## Cu2HgSiTe3S (space group Pc)
hybrid DFT (HSE06) results
E_f: -0.28 eV per atom

## trigonal Ba₆NiCu (space group P-31c, no. 163)
hybrid DFT (HSE06) results
average volume per atom: 51.7 Å³ per atom

## HgMg6Te7 (space group I-4m2)
DFT-PBEsol results
theoretical smallest direct gap: 1.440 eV

## monoclinic Ag₂ZnSiSSe₃ (space group Cm, no. 8), ordered, space group Cm, 67% unlike pairs
hybrid DFT (HSE06) results
theoretical band gap: 1.57 eV

## orthorhombic Ba₅ZnCd₅ (space group Amm2, no. 38), (001) in-plane biaxial strain of +2%, no out-of-plane cell relaxation
hybrid DFT (HSE06) results
average DOS within approximately ±0.4 eV of the Fermi level: 0.807 states/eV per atom
E_strain: 4.359 meV/atom
average of the two in-plane principal stresses (tension taken as positive): 0.888 GPa

## BaSrLuFeO6 (space group F-43m)
TM results
electron band mass: 0.73 mₑ

## CsHgGaF6 (space group P312), +1.5% shear strain between [11-20] and [1-100]
PET-OMat-S+D3(BJ) (machine-learned potential) results
E_strain: 0.074 meV/atom
τ_shear: 0.093 GPa

## cubic Li₂CdSn (space group Fm-3m, no. 225), keeping the Li₂CdGe lattice
DFT (LDA) results
average DOS within approximately ±0.2 eV of the Fermi level: 0.271 states/eV per atom
⟨vF⟩: 10.22 10⁵ m/s
Voigt–Reuss–Hill shear modulus: 42.26 GPa
polycrystalline Young's modulus (Hill): 108.9 GPa
C11: 111.7 GPa
C12: 72.77 GPa

## Sr2IrO4 (space group P2/m)
DFT (r2SCAN) results
average Sr-site bond length (6 nearest neighbors): 2.507 Å

## C6Br6 (space group P21/c)
rVV10 results
harmonic mean of the directional hole effective masses: 1.984 mₑ

## tetragonal MgPd₅Ag₂ (space group I4/mmm, no. 139)
HISS results
average volume per atom: 15.8 Å³ per atom

## Bi2RuFeO6 (space group C2/m)
hybrid DFT (HSE06) results
total magnetic moment per atom: 0.60 μ_B/atom

## monoclinic NaSbTe₂ (space group C2/c, no. 15)
DFT (r2SCAN) results
remark: doubtful: it includes the strain energy of another functional's geometry
E_f: -0.52 eV per atom

## cubic Lu₂SbTe (space group Fd-3m, no. 227)
SCAN+rVV10 results
theoretical band gap: 0.00 eV

## trigonal CoPt (space group P-3m1, no. 164)
DFT (LDA) results
average DOS within approximately ±0.2 eV of the Fermi level: 0.763 states/eV per atom
⟨vF⟩: 4.639 10⁵ m/s
spin polarisation near the Fermi level: -44.72 %
maximum site-projected spin moment: 1.842 Bohr magnetons
measured: CoPt (P4/mmm): ordered moment 1.7 μB (for Co, on a powder)

## tetragonal YScRh₂Te₂ (space group P-4m2, no. 115)
DFT (r2SCAN) results
unit-cell parameter a: 4.524 Å
unit-cell parameter c: 6.400 Å
crystallographic density Dx: 7.542 g/cm^3
average nearest-neighbor distance: 2.756 Å

## tetragonal TaMnCo₆ (space group P4/mmm, no. 123), keeping the TaMnRh₆ lattice
DFT (r2SCAN) results
average DOS within approximately ±0.2 eV of the Fermi level: 0.913 states/eV per atom
spin polarisation near the Fermi level: -26.51 %
maximum site-projected spin moment: 3.926 Bohr magnetons

## Ca2Ni2O5 (space group P4/mmm)
PET-OMAD-S (machine-learned potential) results
average volume per atom: 11.0 Å³ per atom

## monoclinic C₆Cl₄S₄ (space group P2₁/c, no. 14), +1.2% [001] uniaxial strain
r²SCAN+D3(BJ) results
harmonic mean of the directional hole effective masses: 2.865 mₑ
E_strain: -0.045 meV/atom
uniaxial stress (tension positive): 0.016 GPa

## orthorhombic V₂CrC₂ (space group Cmc2₁, no. 36)
MS-B86bl results
average DOS within approximately ±0.2 eV of the Fermi level: 0.644 states/eV per atom

## tetragonal Hf₃VCo₄ (space group P4/mmm, no. 123), (001) in-plane biaxial strain of +2%, no out-of-plane cell relaxation
hybrid DFT (HSE06) results
theoretical band gap: 0.00 eV

## cubic La₃Cu₃Sb₄ (space group I-43d, no. 220)
vdW-DF2 results
median of the optical transition energies: 1.938 eV

## CuAl2-type FeSn₂, -0.8% biaxial strain parallel to (001)
PET-OMat-S (machine-learned potential) results
average volume per atom: 19.0 Å³ per atom
measured: unstrained FeSn2 (I4/mcm): volume 18.97 Å³/atom (diffraction)

## cubic V₆GaPt (space group Pm-3, no. 200)
DFT-PBEsol results
average volume per atom: 13.3 Å³ per atom

## tetragonal ZnPb₄S₂Se₃ (space group I-4m2, no. 119)
DFT-PBEsol results
average volume per atom: 32.7 Å³ per atom

## β-As2Te3 (space group R-3m), +0.75% biaxial strain in the (0001) plane
TASK results
theoretical smallest direct gap: 0.283 eV
measured: unstrained As2Te3 (C2/m): band gap 1.0 eV (298 K)

## orthorhombic Lu₃HfN₄ (space group Cmmm, no. 65), keeping the Y₃HfN₄ lattice
DFT-PBEsol results
average DOS within approximately ±0.2 eV of the Fermi level: 0.137 states/eV per atom

## ZnSiO3 (space group Pmma)
PBEsol+SOC results
theoretical smallest direct gap: 2.608 eV

## rhombohedral PuPt (space group R-3m, no. 166)
DFT (r2SCAN) results
remark: not the ground state; doubtful
lowest ω_opt(Γ) (< 0 if imaginary): 49.23 cm-1

## orthorhombic RbHg₂InTe₄ (space group I222, no. 23)
MGGAC results
theoretical smallest direct gap: 2.188 eV

## monoclinic Ni₃Au₃Sn₂ (space group Pm, no. 6), -0.8% biaxial strain parallel to (001)
vdW-DF-cx results
theoretical band gap: 0.00 eV

## orthorhombic SO₂ (space group Aea2, no. 41), P = 1 GPa
DFT (r2SCAN) results
harmonic mean of the directional hole effective masses: 1.849 mₑ